Simulation summary

PbSnO3 (Amm2, no. 38) by PBE → cell volume per atom 14 Å3/atom; vs experimental value: PbSnO3 (Fd-3m): volume = 15.39 Å³/atom (diffraction)
ScAl2N3 (P3m1, no. 156) by PBE → calculated direct gap E_g,dir 3.054 eV
Ce2SnSiO8 (I-4m2), -2% biaxial strain in the (110) plane by PBE → wavenumber of the lowest-lying optical phonon at the Brillouin zone centre (negative if imaginary) 74.95 cm⁻¹
Ag2In2GeS6 (Cc) by LDA → calculated direct gap E_g,dir 0.585 eV; vs experimental value: band gap = 2.3 eV (monoclinic)
CuInP2Se6 (P-31c, no. 163) by r2SCAN0 → calculated direct gap E_g,dir 2.136 eV
SrCaZrTiO6 (P-42c, no. 112), +2% [001] uniaxial strain by LDA → hole effective mass (harmonic mean over directions) 1.017 m_0, E_strain 4.715 meV atom⁻¹, uniaxial tensile stress (negative in compression) 6.070 GPa
TaNbB2 (Amm2, no. 38), +2% [100] uniaxial strain by PBE → cell volume per atom 12 Å3/atom
Sr2N (R-3m) by LDA → electronic density of states near the Fermi level (within about 0.2 eV) 0.298 states/eV per atom, mean Fermi speed 4.971 10⁵ m/s
B20 OsSi by r²SCAN → calculated energy band gap 0.6 eV; vs experimental value: band gap = 0.34 eV (cubic)
CrS2 (Pnnm, no. 58) by SCAN (remark: doubtful) → electronic density of states near the Fermi level (within about 0.2 eV) 0.380 states/eV per atom
TiTaNbC3 (P-3m1, no. 164), P-3m1 configuration, 33% heteroatomic pairs by SCAN (remark: doubtful: it includes the strain energy of another functional's geometry) → heat of formation -0.8 eV/atom
BiGaO3 (P6_3/mmc, no. 194) by PBE (remark: without LO-TO splitting) → highest phonon wavenumber at q = 0 (without LO–TO splitting) 650 cm⁻¹
Zn3Hg3Se2Te4 (P3m1) by HSE06 → calculated direct gap E_g,dir 0.314 eV
Y2FeAl3 (R-3m) by r2SCAN+rVV10 → electronic density of states near the Fermi level (within about 0.2 eV) 0.742 states/eV per atom, spin polarization around the Fermi energy -18.19 %, maximum site-projected spin moment 2.781 μ_B
Ba2SnTiO6 (Fm-3m, no. 225) by PBE → calculated energy band gap 2.7 eV
Zn2As2O7 (C2/m), +1.5% biaxial strain in the (100) plane by PBE0@PBE → calculated direct gap E_g,dir 4.546 eV